First-principles data

In experiments on Nb3Pb (Pm-3n), the volume is 18.30 Å³/atom (diffraction).
Task: estimate the PET-MAD-S 1.6 (machine-learned potential) result for A15 Nb3Pb.
Answer: cell volume per atom 19.3 Å^3/atom